Task: estimate the MACE-MPA-0 (machine-learned potential) result for TaNbMo (space group P3m1) (remark: without LO-TO splitting).
Answer: top zone-centre optical mode 205 cm-1

Task: estimate the PBE result for C1 Ge7 (space group P3m1).
Answer: average volume per atom 21 Å³/atom

Q: What does rSCAN give for Ga6 Y1 (space group Pm-3m)?
A: The ΔHf is 0.4 eV atom⁻¹.

Task: estimate the PBEsol result for Ge2 Pb3 Sn1 (space group P3m1).
Answer: average volume per atom 33 Å³/atom

Task: estimate the PET-OMat-S (machine-learned potential) result for Ni2 P2 Sr1 Ti1 (space group R3m).
Answer: Voigt–Reuss–Hill shear modulus 42.70 GPa, Hill-averaged Young's modulus 111.3 GPa, single-crystal elastic constant C11 174.3 GPa, single-crystal elastic constant C12 54.87 GPa, single-crystal elastic constant C13 66.29 GPa and single-crystal elastic constant C33 130.6 GPa

Q: What does PBEsol give for InTlNSb (space group P3m1)?
A: The ΔHf is 0.2 eV atom⁻¹.

Task: estimate the r2SCAN result for KO3Cl phase II (space group R3m).
Answer: single-crystal elastic constant C33 16.79 GPa, single-crystal elastic constant C44 15.43 GPa, ν_VRH 0.246, longitudinal acoustic velocity (polycrystalline average) 3.728 km/s, polycrystalline transverse sound velocity 2.165 km/s and θD from elastic constants 282.7 K

Q: What does PBEsol give for Ag2 Al2 Sr1 (space group I4/mmm)?
A: The DOS near EF (about ±0.2 eV) is 0.510 states/eV per atom.

Q: What does PBEsol give for MgZnO2 (space group Pmmn) (+2% biaxial strain in the (010) plane, other dimensions held) (remark: without LO-TO splitting)?
A: The top zone-centre optical mode is 495 cm-1.

Task: estimate the PET-OMat-S (machine-learned potential) result for TiAl (titanium monoaluminide) (space group P-6m2) (remark: without LO-TO splitting).
Answer: top zone-centre optical mode 350 cm-1

Task: estimate the PBE+D3(BJ) result for Nb1 S2 Se2 W1 (space group P-6m2) (+3% axial strain in the [0001] direction).
Answer: average volume per atom 20 Å³/atom

Q: What does PET-OMat-S (machine-learned potential) give for Si1 Yb1 (space group Cmcm) (+1% biaxial strain parallel to (100))?
A: The average volume per atom is 21 Å³/atom.

Q: What does PET-OMAD-S (machine-learned potential) give for BaPbTi2O6 (space group P4/mmm) (at 5 GPa) (remark: without LO-TO splitting)?
A: The top zone-centre optical mode is 700 cm-1.

Q: What does PBE give for ScTaO4 (scandium orthotantalate) (space group Cmc21) (remark: doubtful: it includes the strain energy of another functional's geometry)?
A: The ΔHf is -3.1 eV atom⁻¹.

Task: estimate the vdW-DF-cx result for HfMn3Fe3SiGe5 (space group P2) (+1.6% biaxial strain in the (100) plane).
Answer: DOS near EF (about ±0.4 eV) 0.704 states/eV per atom, spin polarisation of the electronic states near the Fermi level -23.27 % and max. atomic spin moment ms 1.865 μ_B

Q: What does PET-MAD-S 1.6 (machine-learned potential) give for Ga3Al3PSb5 (space group P3m1)?
A: The B0 is 55 GPa.

Task: estimate the r2SCAN result for Hf1 Si4 Ta1 (space group Pmma) (lattice parameters set to TiTaSi4 values).
Answer: DOS near EF (about ±0.4 eV) 0.322 states/eV per atom

Task: estimate the PBEsol result for Nb1 O6 Ru1 Sr2 (space group P4/mmm) (pressurized to 4.5 GPa).
Answer: computed Eg 0.0 eV

Task: estimate the PBE result for Pt1 S7 Se1 Sn3 (space group R3m) (+1% axial strain in the [0001] direction).
Answer: direction-averaged hole mass mh (harmonic mean) 0.875 m₀

As measured, K4 P2 Zn1 (R-3m) has a volume of 34.53 Å³/atom (diffraction).
Q: What does SCAN give for K4 P2 Zn1 (space group R-3m)?
A: The average volume per atom is 34 Å³/atom.

Q: What does PBE give for L10 CoPd?
A: The average volume per atom is 13 Å³/atom.

In experiments on CdGa2S4 (I-4), the density is 4.03 g/cm³ (defect chalcopyrite) and a = 5.577, c = 10.08 Å (defect chalcopyrite, 298 K).
Q: What does PBE give for cadmium thiogallate (CdGa2S4)?
A: The ρ is 3.822 g/cc, the mean nearest-neighbour distance is 2.347 angstrom, the unit cell dimension a is 5.644 angstrom, the lattice parameter c is 10.37 angstrom and the mean bond length between the S site and its 3 nearest neighbours is 2.396 angstrom.

Q: What does PBE give for Bi1 Ga1 Ni3 (space group P-6m2)?
A: The ρ is 9.650 g/cc, the mean nearest-neighbour distance is 2.439 angstrom, the unit cell dimension a is 4.267 angstrom, the lattice parameter c is 4.963 angstrom and the mean bond length between the Ga site and its 8 nearest neighbours is 2.674 angstrom.

Q: What does PW91 give for CuO (space group P42/mmc) (+3% shear strain between [110] and [001])?
A: The DOS near EF (about ±0.2 eV) is 0.562 states/eV per atom and the Fermi-surface average of vF is 2.917 10⁵ m/s.